C14 Laves phase TiFe2 (space group P63/mmc), -1% biaxial strain in the (11-20) plane by DFT-PBEsol → (11-20) out-of-plane strain 0.980 %
magnesium metal (space group Im-3m) by PET-OMat-S (machine-learned potential) → volume 23 A^3/atom [experiment: Mg (P63/mmc): volume 23.24 Å³/atom (diffraction)]
cubic perovskite calcium titanium oxide by GLLB-SC (remark: doubtful) → orientationally averaged effective hole mass (harmonic average) 1.399 mₑ
ZrPtGe (space group F-43m) by DFT-HSE06 → calculated direct gap E_g,dir 2.424 eV
titanium monosilicide (space group F-43m), pressurized to 12 GPa by DFT-PBEsol → a 5.451 Å, density 3.115 g cm⁻³, average nearest-neighbour interatomic distance 2.360 Å, average distance from the Ti site to its 4 nearest neighbors 2.360 Å [experiment: TiSi (Pnma) at ambient pressure: density 4.21 g/cm³ (X-ray)]
PtTaRu2 (space group Fm-3m) by PET-OMAD-S (machine-learned potential) (remark: doubtful: the cell is unstable against strain in DFT) → C11 211.2 GPa, C12 309.2 GPa, C44 129.7 GPa
B20 manganese silicide, +1% equibiaxial strain in (001) by DFT-PBE → electronic DOS in a window of about ±0.2 eV centered on the Fermi energy 0.610 states/eV per atom, spin polarization P close to the Fermi level -55.88 %, maximum spin magnetic moment on a single atom 1.034 μB, total energy per atom referenced to zero strain 2.874 meV atom⁻¹, mean in-plane normal stress in the tension-positive convention 4.224 GPa [experiment: unstrained MnSi (B20, P213): ordered moment 0.4 μB (for Mn, approximate, helical ordered state)]
TiWNbC2 (space group R3m), cell parameters taken from TiWMoC2 by DFT-PBEsol → electronic DOS in a window of about ±0.2 eV centered on the Fermi energy 0.371 states/eV per atom
PdIrSi (space group P-62m) by PET-OMat-S (machine-learned potential) → wavenumber of the lowest-lying optical phonon at the Brillouin zone centre (negative if imaginary) 51.06 1/cm
gallium(II) telluride, sheet by DFT-r2SCAN → wavenumber of the lowest-lying optical phonon at the Brillouin zone centre (negative if imaginary) 44.74 1/cm
Fe5Co2Pd2Ni (space group Amm2), ε_[100] = -2%, uniaxial by DFT-PBEsol → a 2.633 Å, b lattice parameter 4.165 Å, c 21.60 Å, density 9.374 g cm⁻³, average nearest-neighbour interatomic distance 2.423 Å, shortest Co–neighbor distance in the first coordination shell 2.316 Å
Ca4SeTe3 (space group P-4m2) by DFT-PBEsol → calculated band gap E_g 2.3 eV